Task: estimate the PBEsol+D3(BJ) result for Ag on the Mg site (site 3 of 3) in trigonal ordered Mg0.5Zn0.5O [P3m1, #156] (doped with 16.7% silver).
Answer: calculated maximum gap around the Fermi energy 0.658 eV and calculated energy gap between occupied and unoccupied states 0.000 eV
Experiment gives Mg0.5Zn0.5O (alloy, P63mc) a band gap of 4.5 eV (film).

Task: estimate the PET-MAD-S 1.6 (machine-learned potential) result for the neutral H self-interstitial in tetragonal LuH2 [I4/mmm, #139] (24-atom supercell at -2% equibiaxial strain parallel to (001), H-rich growth conditions).
Answer: defect formation enthalpy ΔH_f -0.2 eV

Task: estimate the DFT (PBEsol) result for monoclinic ordered In0.75Ga0.25N [Cm, #8].
Answer: min. internuclear distance 1.967 Å

Task: estimate the DFT (PBE) result for Si substituting for Ga in GaSc3N4 [Pmm2] (1 in 4).
Answer: energy of substitution -0.5 eV

Task: estimate the DFT (PBEsol) result for the (10-10) surface of hcp Pd [P63/mmc] (14.1 Å film).
Answer: nearest-neighbor distance averaged over all atoms 2.690 Å, vertical distance between the film's topmost and bottommost nuclei 12.18 Å and min. internuclear distance 2.671 Å

Q: What does PET-MAD-S 1.6 (machine-learned potential) give for monoclinic Cu4BiAsP2S4 [Pm, #6]?
A: The average volume per atom is 20 Å³ per atom.

Q: What does MACE-MPA-0 (machine-learned potential) give for tetragonal ordered Ta0.5Nb0.5C [P4/mmm, #123]?
A: The bulk modulus B_0 is 362 GPa.

Task: estimate the DFT (PBEsol) result for a (10-10)-oriented surface of hexagonal FePd [P63/mmc, #194] (4.6 Å thick).
Answer: nearest-neighbor distance averaged over all atoms 2.495 Å, vertical distance between the film's topmost and bottommost nuclei 3.337 Å and min. internuclear distance 2.423 Å